Calculated properties

Ti3Ir2CuGaAl2 (Amm2, no. 38) | HSE06 | volume per atom: 15 Å³/atom
Ga4SnSb2Te (I-42m, no. 121), 2 GPa | MS0 | volume per atom: 28 Å³/atom
corundum-type vanadium sesquioxide (R-3c, no. 167), uniaxial [0001] strain of +2.4% | HSE06 | volume per atom: 10 Å³/atom; vs experiment: unstrained V2O3 (R-3c): volume = 9.88 Å³/atom (diffraction)
Cu2CdSiS2Te2 (C2, no. 5) | HSE06 | volume per atom: 24 Å³/atom
calcium thorium sulfide (Ca2ThS4) (Cmmm, no. 65), uniaxial [001] strain of -1.5% | PBEsol | volume per atom: 26 Å³/atom
Ta5W (P-3m1), at 8 GPa | PBEsol | volume per atom: 17 Å³/atom
La-Ga compound La3Ga2 (I4/mmm, no. 139) | WC | volume per atom: 27 Å³/atom
lead palladium platinum oxide (PbPdPt2O6) (Cmmm, no. 65) | optB88-vdW | volume per atom: 13 Å³/atom
yttrium scandium indium nitride (YScIn2N4) (P4mm, no. 99), (001) biaxial strain, ε = +2% | HSE06 | volume per atom: 13 Å³/atom
MgLa2ZrO6 (C2/m) | r2SCAN | volume per atom: 13 Å³/atom
bismuth oxysulfide (Pnnm, no. 58) | mBEEF | volume per atom: 19 Å³/atom
lithium thiophosphate (P-43m, no. 215) | LDA | volume per atom: 25 Å³/atom
HfZr3Pd2 (P4mm), at 2 GPa | MS-B86bl | volume per atom: 19 Å³/atom
γ′-Ni3Al (Pm-3m) | LDA | volume per atom: 10 Å³/atom
indium vanadium selenide (In3VSe4) (I-43m, no. 217) | PBEsol | volume per atom: 26 Å³/atom
lanthanum copper tin sulfide (LaCuSnS3) (P2_1/m, no. 11), (001) biaxial strain, ε = +1% | r2SCAN (remark: doubtful: it relaxed to a cell whose proportions differ from the given one's by over 8%) | volume per atom: 25 Å³/atom